Computed values

According to HSE03, a freestanding sheet of antimony selenide [Pnma] (2 layers) has an ionization potential of 5.2 eV. In the lab, Sb2Se3 (orthorhombic, Pbnm setting, Pnma) shows an ionisation energy of 5.13 eV ((100) face, XPS valence band edge and secondary electron cut-off). According to PBE+rVV10L, the (010) surface of α-SnS [Pnma] (4.0 Å film) has an ionization potential of 5.1 eV. Experimentally, SnS (Pnma) has an ionisation energy of 4.71 eV (single crystal, 300 K, XPS). At the PBE level, the ordered Ge0.5Si0.5O2 (1 0 0) surface [Pmn21] (8.4 Å film) shows an ionization potential of 6.8 eV. At the PBE+D3 level, the LaNaOSe (11-20) surface [R3m] (8.0 Å film) shows an ionization potential of 4.3 eV. At the PBEsol level, the ordered In0.5Al0.5P0.5Sb0.5 (11-20) surface [P3m1] (6.4 Å film) shows an ionization potential of 5.2 eV. At the PBEsol level, the CuSbSr (11-20) surface [P63/mmc] (4.5 Å film) shows an ionization potential of 3.9 eV. According to HSE06, a (0 0 1) slab of altaite (lead telluride) (9.8 Å film) has an ionization potential of 4.9 eV. Measurements on PbTe (Fm-3m) find an ionisation energy of 5 eV (photoemission threshold). At the HSE06@PBE level, the ordered In0.5Ga0.5N (0 1 0) surface [Pmc21] (17.7 Å film) shows an ionization potential of 5.9 eV. According to SCAN, the disilicon dinitride oxide (0 1 0) surface [Cmc21] (11.1 Å film) has an ionization potential of 6.9 eV. At the HSE06@PBE level, the (10-10) surface of wurtzite GaAs [P63mc] (6.9 Å film) shows an ionization potential of 5.3 eV. When GaAs (F-43m) is measured, the ionisation energy is 5.47 eV (vacuum-cleaved surface). At the LAK level, the BiGe2SbTe5 (0 1 0) surface [Cm] (6.1 Å film) shows an ionization potential of 4.3 eV. According to PBEsol, the ordered Hf0.5Zr0.5O2 (0 1 0) surface [P21/m] (3.6 Å film) has an ionization potential of 6.1 eV.